Calculated properties

According to GGA-PBE, Ni₆PSn₂ in P6̄2m has a B_0 of 143 GPa.

According to GGA-PBE, CdZnSSe in P3m1 has a mean atomic volume of 25 Å^3/atom.

At the DFT-LDA level, ZrSnO₄ in C2 (remark: doubtful) shows a harmonic mean of the directional hole effective masses of 4.222 mₑ.

According to GGA-PBEsol, TiNbMo2 in P2/m has a near-Fermi-level density of states (DOS, window half-width ≈ 0.2 eV) of 1.133 states/eV per atom, an avg. Fermi velocity v_F of 3.955 10⁵ m/s, an intraband plasma frequency ω_p (isotropic average) of 6.718 eV and an orientation-averaged ρλ product of 5.868 10⁻¹⁶ Ω m².

According to DFT-LDA, ordered Mg₀.₅Zn₀.₅O in P4̄m2 (-3% biaxial strain in the (001) plane) has a calculated lowest direct band-gap energy E_dir of 2.005 eV. Experimentally, Mg0.5Zn0.5O (alloy, P63mc) has a band gap of 4.5 eV (film).

At the GGA-PBE level, TaRu₂Al in P4/mmm (-1.5% uniaxial strain along [100]) shows a cell length c of 6.117 Å, a D_calc of 11.58 g/cm^3, a mean nearest-neighbour distance of 2.664 Å, a shortest Ru nearest-neighbour distance of 2.654 Å, a d_max from Ru to its first coordination shell of 3.130 Å and a mean lateral strain ε_lat of 0.390 %.

At the BLYP level, B₆AlSb₇ in R3 shows an electron effective mass m* of 0.36 mₑ.

According to GGA-PBEsol, beta-trisilicon tetranitride in P6₃/m has a calculated lowest direct band-gap energy E_dir of 4.380 eV. In experiments on Si3N4 (Fd-3m), the band gap is 4.85 eV (powder, soft X-ray emission and absorption).

At the DFT-LDA level, ordered Sc₀.₈Al₀.₂N in R3̄m shows a D_calc of 4.434 g/cm^3, a mean nearest-neighbour distance of 2.171 Å, a lattice parameter along the a axis of 3.088 Å, a cell length c of 37.66 Å and an average nearest-neighbor distance at the 6-coordinate Al site of 2.102 Å.

According to LDA+U, Ba₂Mn₂OSe₂F₂ in I4/mmm (spins alternating (101) planes) has a total magnetic moment per atom of 0.0 μB/atom.

According to AM05, AuNiSeTe in R3m (at 12 GPa) has a mean atomic volume of 17 Å^3/atom.

At the GGA-PBEsol level, NaZnP in P4/nmm shows an elastic stiffness coefficient c33 of 78.43 GPa, an elastic stiffness coefficient c44 of 26.28 GPa, a Voigt-Reuss-Hill Poisson ratio ν_VRH of 0.254, a polycrystalline longitudinal elastic wave velocity v_l of 4.898 km s⁻¹, a shear sound speed (polycrystalline) of 2.814 km s⁻¹ and an elastic Debye temperature θ_D of 352.9 K.

At the GGA-PBE level, ordered Sn₀.₅Si₀.₅O₂ in Cmmm shows a mean atomic volume of 10 Å^3/atom.

According to SevenNet-0 (machine-learned potential), ordered W₀.₅Mo₀.₅C in Pmm2 (+1.6% uniaxial strain along [010], other dimensions held) has a total energy per atom referenced to zero strain of 3.999 meV/atom and an axial stress under uniaxial loading (tensile positive) of 7.438 GPa.

At the AM05 level, ordered Ga₁.₅Al₀.₅O₃ in R3 (+1% biaxial strain in the (0001) plane) shows a calculated lowest direct band-gap energy E_dir of 3.039 eV. In experiments on Ga1.5Al0.5O3 (alloy, monoclinic beta, C2/m), the band gap is 5.15 eV (film, XPS energy loss onset).

According to GGA-PBEsol, HfSi₄CGe₄ in R3m has a near-Fermi-level density of states (DOS, window half-width ≈ 0.2 eV) of 0.426 states/eV per atom.

At the DFT-LDA level, FeCo₄ in I4/mmm (+1% uniaxial strain along [100]) shows a total magnetic moment per atom of 1.7 μB/atom. In experiments on unstrained Fe0.2Co0.8 (alloy), the saturation moment per atom is 1.95 μB.

At the AM05 level, Hg₄SiS₆ in Cc shows a ΔH_f of -0.4 eV/atom.

At the PBE+U level, Li4Mn3In3O12 in F222 shows a lattice parameter along the a axis of 5.810 Å, a cell parameter along the b axis of 9.954 Å and a cell length c of 17.40 Å.

At the DFT-LDA level, beryllium selenate (BeSeO₄) in I4̄ (on the lattice of BeSO4) shows a calculated lowest direct band-gap energy E_dir of 4.477 eV.

At the GGA-PBE level, NaAuTe in P6₃/mmc (+1% uniaxial strain along [0001]) shows a mean lateral strain ε_lat of -0.058 %.

At the GGA-PBE level, MgSnAs2 in R3m (-1.5% uniaxial strain along [0001]) shows a mean atomic volume of 28 Å^3/atom.

According to MACE-MPA-0 (machine-learned potential), D023 ZrAl3 in I4/mmm has a mean atomic volume of 17 Å^3/atom. In the lab, it shows a volume of 17.34 Å³/atom (diffraction).

At the GGA-PBEsol level, Ru₂Co₂NiSi₁₀ in Cm (+2% biaxial strain in the (001) plane) shows a near-Fermi-level density of states (DOS, window half-width ≈ 0.4 eV) of 0.378 states/eV per atom, a total energy per atom referenced to zero strain of 5.098 meV/atom and an average in-plane stress (tensile positive) of 2.912 GPa.

At the r²SCAN level, YInTaNbO8 in P2 shows an average nearest-neighbor distance at the 6-coordinate In site of 2.194 Å.

At the GGA-PBEsol level, Ir₆TiSi₂ in P6̄ (at 9 GPa) shows a calculated bandgap energy of 0.0 eV.

According to GGA-PBEsol, Na₃LiZn₂S₄ in Imm2 has a mean atomic volume of 19 Å^3/atom.

At the GGA-PBE level, hcp zinc metal in P6₃/mmc (+2% uniaxial strain along [0001], other dimensions held) (remark: doubtful) shows an avg. Fermi velocity v_F of 14.50 10⁵ m/s.

According to WC, a sheet of BiSbSeTe2 (remark: doubtful) has an ionisation energy of 5.3 eV.

According to GGA-PBEsol, MoSi2-type Hf₂Cu has a near-Fermi-level density of states (DOS, window half-width ≈ 0.2 eV) of 0.498 states/eV per atom, an avg. Fermi velocity v_F of 4.200 10⁵ m/s, an intraband plasma frequency ω_p (isotropic average) of 3.745 eV, an intraband plasma energy for polarisation parallel to the basal plane of 3.934 eV, an unscreened plasma frequency along c of 3.334 eV and an orientation-averaged ρλ product of 16.93 10⁻¹⁶ Ω m².

According to MACE-MPA-0 (machine-learned potential), lanthanum yttriate (LaYO₃) in P3m1 (-1.5% uniaxial strain along [1-100]) has a mean atomic volume of 15 Å^3/atom.

According to GGA-PBEsol, B2 CoFe in Pm-3m has a mean atomic volume of 11 Å^3/atom. Measurements on it find a volume of 11.66 Å³/atom (diffraction).